Simulation summary

Within r2SCAN, Pt3PdGe8 (Pm-3m, cubic) (keeping the PdPt3Sn8 lattice) (remark: doubtful) is found to have a near-Fermi-level density of states (DOS, window half-width ≈ 0.4 eV) of 0.458 states/eV per atom. Al3Zn3Mn2 (Pmmm, orthorhombic) was studied in PET-OMat-S (machine-learned potential), where its mean atomic volume equals 13.9 Å3/atom. Pt2LuGe2 (I4/mmm, tetragonal) was studied in PET-OMat-S (machine-learned potential), where its mean atomic volume equals 18.7 Å3/atom. Within SG4, Pt2Ni6La4SiGe7 (I-42m, tetragonal) is found to have a near-Fermi-level density of states (DOS, window half-width ≈ 0.4 eV) of 0.594 states/eV per atom. Within BEEF-vdW, Co3Pt (I4/mmm) (-4.5% uniaxial strain along [001], other dimensions held) is found to have a net spin moment of 1.36 μ_B/atom. NiPdCo4 (P-6m2, hexagonal) was studied in PBEsol, where its elastic constant C13 equals 135.3 GPa, its elastic constant C33 equals 412.2 GPa, its elastic constant C44 equals 89.46 GPa, its highest spin moment of any atom equals 1.770 Bohr magnetons, its Poisson's ratio (Hill) equals 0.297 and its longitudinal sound speed in the polycrystalline material equals 6.141 km s⁻¹. Al6InP6Sb (R3m, rhombohedral) (keeping the GaAl6P6Sb lattice) was studied in HSE06, where its calculated bandgap equals 0.38 eV. Within HSE06, Ga4NAs3 (Pmm2, orthorhombic) is found to have a near-Fermi-level density of states (DOS, window half-width ≈ 0.2 eV) of 0.010 states/eV per atom. Within AM05, scheelite-type ScVO4 (I41/a) (-2.4% uniaxial strain along [110]) is found to have a calculated lowest direct band-gap energy E_dir of 2.298 eV. Measurements on unstrained ScVO4 (I41/amd) find an optical gap of 3.49 eV (77 K, lowest band of the luminescence excitation spectrum). Within PBEsol, CoCu3 (Cmmm) (on the lattice of CoPt3) is found to have a near-Fermi-level density of states (DOS, window half-width ≈ 0.2 eV) of 1.102 states/eV per atom, a ⟨vF⟩ of 2.360 10⁵ m/s, a near-EF spin polarization of -71.25 %, a highest spin moment of any atom of 1.692 Bohr magnetons and a μ_orb of the most magnetic element of 0.158 Bohr magnetons. FeYSi (Pnma, orthorhombic) was studied in PBEsol, where its E_f equals -0.64 eV atom⁻¹. Ni2ZrSi2 (I4/mmm, tetragonal) was studied in HSE12, where its near-Fermi-level density of states (DOS, window half-width ≈ 0.2 eV) equals 0.316 states/eV per atom. Within SG4, HfIr8 (I4/mmm) is found to have a near-Fermi-level density of states (DOS, window half-width ≈ 0.2 eV) of 1.075 states/eV per atom. Within PET-MAD-S 1.6 (machine-learned potential), Cs2SiF2Br2Cl2 (Fmmm, orthorhombic) (remark: without LO-TO splitting) is found to have a maximum zone-center phonon frequency (no LO-TO splitting) of 844 1/cm. stannite ZnCu2GeSe4 (I-42m, tetragonal) (+2.25% (110) biaxial strain) was studied in r2SCAN, where its energy relative to the unstrained structure equals 8.359 meV atom⁻¹ and its average in-plane normal stress (+ tensile, − compressive) equals 2.683 GPa. Within r2SCAN, Ni2HfY (P4/mmm, tetragonal) (keeping the YHfIr2 lattice) is found to have a near-Fermi-level density of states (DOS, window half-width ≈ 0.2 eV) of 0.615 states/eV per atom and a ⟨vF⟩ of 4.347 10⁵ m/s. Within PBEsol, Pd2Co20FeMn (Amm2, orthorhombic) (remark: doubtful: the cells may be in different spin or electronic states, so their differences needn't come from the stated change) is found to have a near-Fermi-level density of states (DOS, window half-width ≈ 0.4 eV) of 1.161 states/eV per atom, a near-EF spin polarization of -31.25 % and a highest spin moment of any atom of 2.295 Bohr magnetons. Within PBEsol, In3GaAs4 (Amm2) (+1.5% biaxial strain in the (001) plane) is found to have an energy relative to the unstrained structure of 3.533 meV atom⁻¹ and an average in-plane normal stress (+ tensile, − compressive) of 1.351 GPa. Within HSE06, anticotunnite Li2O (pressurized to 4 GPa) is found to have a largest O–ligand distance in the first coordination shell of 2.055 Å and a relative volume variation of -4.394 %. Within PBEsol, Ta2VScO8 (P2, monoclinic) (-3% (001) biaxial strain) is found to have a near-Fermi-level density of states (DOS, window half-width ≈ 0.4 eV) of 0.296 states/eV per atom, a near-EF spin polarization of 99.87 %, a highest spin moment of any atom of 1.718 Bohr magnetons, an energy relative to the unstrained structure of 22.67 meV atom⁻¹ and an average in-plane normal stress (+ tensile, − compressive) of -10.80 GPa. GeF4 (C2/c, monoclinic) (+1% (010) biaxial strain) was studied in r2SCAN+D3(BJ), where its mean atomic volume equals 14.1 Å3/atom. Experimentally, unstrained GeF4 (I-43m) has a volume of 16.50 Å³/atom (diffraction). Within r2SCAN, anatase (TiO2) (uniaxial strain ε = -0.5% along [100]) is found to have a mean atomic volume of 11.4 Å3/atom. In experiments on unstrained TiO2 (I41/amd), the volume is 11.35 Å³/atom (298 K, diffraction). SrO (P63/mmc) (+1% biaxial strain in the (11-20) plane) was studied in DD-r2SCANH, where its strong-absorption edge at α = 10 × 10⁴ cm⁻¹ equals 5.882 eV, its reflectance (589 nm) equals 8.431 %, its RI at 589 nm equals 1.818, its extinction coefficient at 589 nm equals 0.000, its RI at 193 nm equals 2.191 and its extinction coefficient at 193 nm equals 0.258. Measurements on unstrained SrO (rock-salt, Fm-3m) find a refractive index of 1.88 (at 535 nm). Within r2SCAN, SnCrCu2Se4 (I-42m, tetragonal) is found to have a near-Fermi-level density of states (DOS, window half-width ≈ 0.2 eV) of 0.411 states/eV per atom, a near-EF spin polarization of 97.88 % and a highest spin moment of any atom of 3.823 Bohr magnetons.